Calculated properties

[r2SCAN+rVV10] Nd₄Te₃ [#220]: enthalpy of formation = -1.45 eV atom⁻¹
[r2SCAN+rVV10] AgCdGaTe3 [Cm]: enthalpy of formation = -0.35 eV atom⁻¹
[r2SCAN] C₄HfW₃ [#160]: enthalpy of formation = -0.30 eV atom⁻¹
[r2SCAN+rVV10] Bi₈CuLi₇Ni₈ [#225]: enthalpy of formation = -0.23 eV atom⁻¹
[r2SCAN] lanthanum(III) oxide (La₂O₃) [#186]: enthalpy of formation = -3.61 eV atom⁻¹; vs expt.: La2O3 (P-3m1): formation enthalpy = -1793 kJ/mol (298 K, combustion calorimetry)
[r2SCAN] Al₂FeRu₃Ta₂ [#115]: enthalpy of formation = -0.68 eV atom⁻¹
[r2SCAN+rVV10] InLiSe₃SiTe [#1]: enthalpy of formation = -0.71 eV atom⁻¹
[r2SCAN] AlCoGa₂ [#63]: enthalpy of formation = -0.18 eV atom⁻¹
[r2SCAN] Al₄Ni₅Si₄ [#215]: enthalpy of formation = -0.53 eV atom⁻¹
[HSEsol] Al₂CsCuSe₄ [#46]: enthalpy of formation = -1.04 eV atom⁻¹
[r2SCAN+rVV10] Ba₁₀O₂₅V₆ [#174]: enthalpy of formation = -3.15 eV atom⁻¹
[r2SCAN] cobalt(II) telluride (CoTe) [#194]: enthalpy of formation = -0.04 eV atom⁻¹; vs expt.: formation enthalpy = -37.6 kJ/mol (NiAs type, 298 K)
[r2SCAN] CuGa₃Ge₆Lu₆Ni₂Y₆ [#6]: enthalpy of formation = -0.77 eV atom⁻¹
[r2SCAN] Sb₂Ta₅W [#123]: enthalpy of formation = 0.03 eV atom⁻¹
[r2SCAN] Ag₃O₄Si [#218]: enthalpy of formation = -1.20 eV atom⁻¹
[r2SCAN] Ba₄GeO₃ [#63]: enthalpy of formation = -2.22 eV atom⁻¹